{"compound": "InNaSTe", "space_group": "Cc, No. 9", "system": "on the lattice of NaGaSTe", "method": "WC", "computed minimum direct band gap [eV]": 1.653}
{"compound": "GaInS2", "space_group": "R-3m", "method": "MACE-MPA-0 (machine-learned potential)", "mean atomic volume [Å^3/atom]": 21.7}
{"compound": "AgLiO4S", "space_group": "I-4, No. 82", "method": "GGA-PBEsol", "remark": "doubtful", "hole conductivity effective mass (directional harmonic mean) [m_0]": 8.387}
{"compound": "sphalerite (SZn)", "system": "-1% biaxial strain in the (111) plane", "method": "WC", "computed Eg [eV]": 2.01, "measured": "unstrained SZn (β, F-43m): band gap 3.54 eV (300 K)"}
{"compound": "VN", "space_group": "P-62m", "method": "GFN1-xTB (tight binding)", "mean atomic volume [Å^3/atom]": 8.4, "measured": "VN (Fm-3m): volume 8.77 Å³/atom (diffraction)"}
{"compound": "Ge2Ta2Y", "space_group": "I4/mmm, No. 139", "method": "SCAN", "density of states N(E) averaged over approximately EF ± 0.2 eV [states/eV per atom]": 0.259}
{"compound": "Hf2GaAl3", "space_group": "R-3m", "method": "HISS", "density of states N(E) averaged over approximately EF ± 0.2 eV [states/eV per atom]": 0.224}
{"compound": "L21 Fe2GaMn", "space_group": "Fm-3m, No. 225", "method": "LAK", "remark": "not the ground state", "density of states N(E) averaged over approximately EF ± 0.2 eV [states/eV per atom]": 1.111, "average Fermi velocity [10⁵ m/s]": 2.545, "spin polarization P close to the Fermi level [%]": -70.07, "max. atomic spin moment ms [Bohr magnetons]": 3.411}
{"compound": "TaInS2", "space_group": "P-6m2", "system": "-1.2% uniaxial strain along [0001]", "method": "HSE06 hybrid DFT", "computed Eg [eV]": 0.00}
{"compound": "CGe2Si5", "space_group": "R3m, No. 160", "method": "HSE06 hybrid DFT", "remark": "doubtful: it includes the strain energy of another functional's geometry", "formation energy per atom [eV per atom]": 0.28}
{"compound": "BaBi2HfO8", "space_group": "C2/m, No. 12", "method": "r2SCAN meta-GGA", "ρ [g/cm3]": 7.476, "mean distance to the closest neighbouring atom [Å]": 2.090, "length of lattice vector a [Å]": 8.009, "b-axis lattice constant [Å]": 6.633, "cell length c [Å]": 7.386, "∠(a, c) of the conventional cell [degrees]": 102.6}
{"compound": "CuGaO4Sn2", "space_group": "C2/m, No. 12", "system": "+3% uniaxial strain along [001], other dimensions held", "method": "GGA-PBEsol", "energy difference ΔE with respect to the unstrained lattice [meV atom⁻¹]": 8.343, "uniaxial stress (tension positive) [GPa]": 6.217}